Simulation summary

PBE0 gives Mg₄AsSe₂Cl in No. 139 a theoretical E_g of 2.86 eV.
rVV10 gives SnBi₄Se₇ in No. 164 an arithmetic mean of the Voigt and Reuss shear moduli of 22.94 GPa, an aggregate Young's modulus Y (VRH) of 57.81 GPa, an elastic stiffness c11 of 82.46 GPa, an elastic stiffness c12 of 24.28 GPa and an elastic stiffness c13 of 26.96 GPa.
PBEsol predicts that MnCo₅Ni₂ in No. 139 has an elastic stiffness c13 of 166.4 GPa, an elastic stiffness c33 of 282.4 GPa, an elastic stiffness c44 of 169.2 GPa, a highest spin moment of any atom of 2.452 μB, a Poisson's ratio (Voigt–Reuss–Hill average) of 0.275 and a polycrystalline longitudinal sound velocity of 6.287 km s⁻¹.
PBEsol+DMFT gives ScRhPt₂ in No. 123 a largest long-lived d-shell local moment in the paramagnetic state of 0.117 μB, a largest instantaneous d-electron local moment of 1.216 μB and a quasiparticle mass renormalisation of 1.077.
PET-OMat-S (machine-learned potential) gives Al₂B₅N₆P in No. 160 an average volume per atom of 8.1 Å^3/atom.
AM05 gives Ca2MgSnN in P4/mmm (remark: doubtful: it includes the strain energy of another functional's geometry) an E_form of -0.70 eV per atom.
r²SCAN+rVV10 gives Hg₂SnGeP₄ in No. 82 an E_form of 0.00 eV per atom.
PBEsol gives HfNi₂Si₂ in No. 139 (constrained to the TiNi₂Si₂ lattice) a N(E) within ~0.2 eV of E_F of 0.633 states/eV per atom.
HSE06 predicts that RbNaAuBi in No. 40 has a theoretical lowest direct bandgap of 1.130 eV.
LDA gives Ca₂ZnTe₃ in No. 164 an elastic stiffness c13 of 36.29 GPa, an elastic stiffness c33 of 86.67 GPa, an elastic stiffness c44 of 28.99 GPa, a Poisson's ratio (Voigt–Reuss–Hill average) of 0.299, a polycrystalline longitudinal sound velocity of 3.998 km s⁻¹ and an aggregate shear-wave velocity V_S of 2.139 km s⁻¹.
HSE06 gives AuAgCl₆ in No. 148 (-1.5% isotropic strain within the (0001) plane) a softest optical mode frequency at q = 0 (negative if unstable) of 57.45 cm-1.
GW (G0W0@r²SCAN) predicts that YSeO3F in P21/m (+0.75% uniaxial strain along [100]) has a theoretical lowest direct bandgap of 6.766 eV.
Experiment gives PdCu (Pm-3m) a formation enthalpy of -0.131 eV/atom. vdW-DF-cx predicts that B2 PdCu in Pm-3m has an E_form of -0.10 eV per atom.
PBEsol predicts that RbKP₂F₈ in No. 5 (constrained to the RbKAs₂F₈ lattice) (remark: without LO-TO splitting) has an ω_max(Γ) of 782 cm-1.
HSE06 gives MnCo₃Se₄ in No. 215 a theoretical E_g of 1.20 eV.
HSE06 gives Ti6GeSi2 in P-62m a theoretical E_g of 0.00 eV.
GFN1-xTB (tight binding) gives Al₆NP₄As in No. 156 (remark: without LO-TO splitting) an ω_max(Γ) of 502 cm-1.
PET-OMat-S+D3(BJ) (machine-learned potential) gives Al₃PAs₂ in No. 119 (remark: without LO-TO splitting) an ω_max(Γ) of 433 cm-1.
r2SCAN gives Ga₂AlAsSb₂ in No. 44 a unit cell dimension a of 4.235 Å, a b-axis lattice constant of 4.242 Å, a cell parameter along the c axis of 17.93 Å, a crystal density of 4.998 g cm⁻³, a mean nearest-neighbour distance of 2.572 Å and an Al–neighbour distance averaged over the 4 closest atoms of 2.576 Å.
PBEsol predicts that Ba₂MnZn₂As₂O₂ in No. 139 (+1% isotropic strain within the (001) plane) has an average volume per atom of 18.6 Å^3/atom.
LAK predicts that NbO in Pm-3m has a N(E) within ~0.2 eV of E_F of 0.331 states/eV per atom.
HISS predicts that YZrCu₂ in No. 225 (remark: doubtful) has an arithmetic mean of the Voigt and Reuss shear moduli of 34.90 GPa, an aggregate Young's modulus Y (VRH) of 92.24 GPa, an elastic stiffness c11 of 127.9 GPa, an elastic stiffness c12 of 65.38 GPa, an elastic stiffness c44 of 37.55 GPa and a Poisson's ratio (Voigt–Reuss–Hill average) of 0.322.
PET-MAD-S 1.6 (machine-learned potential) gives RbRaF₆ in No. 200 (uniaxial strain ∥ [001]: +2%) an average volume per atom of 15.2 Å^3/atom.
PBEsol predicts that Ca₃GeF₂ in No. 63 (remark: doubtful) has an ε_s of 25.7.
r2SCAN gives CsNaPdH₂ in No. 107 (+1.5% biaxial strain in (001), no Poisson relaxation) a softest optical mode frequency at q = 0 (negative if unstable) of -29.16 cm-1.
r2SCAN predicts that Al₄As₃Sb in No. 115 has a theoretical lowest direct bandgap of 1.388 eV.
HSE06 predicts that MgTiTeO₆ in No. 149 (remark: without LO-TO splitting) has an ω_max(Γ) of 714 cm-1.
PBEsol gives Ga2AlBN4 in P-42m an average electron effective mass of 0.29 mₑ.
rVV10 gives Nb₂SnSSe₅ in No. 156 a B_0 of 40 GPa.
PBEsol gives Ca3STe2 in I4/mmm an average volume per atom of 28.4 Å^3/atom.
r2SCAN predicts that Mg4ZnS5 in I4/m has a crystal density of 3.091 g cm⁻³, a mean nearest-neighbour distance of 2.566 Å, a unit cell dimension a of 8.184 Å, a cell parameter along the c axis of 5.181 Å and a mean distance d_avg of the 6 nearest atoms from the S site of 2.589 Å.
rMS-RPBEl predicts that Cs2MnF2Cl4 in I4/mmm has an E_form of -1.85 eV per atom.